HoCu4Cd (F-43m): theory against experiment

Volume. Calculations give 15.05 Å³/atom with r2SCAN. Experiment gives 15.75 Å³/atom (diffraction).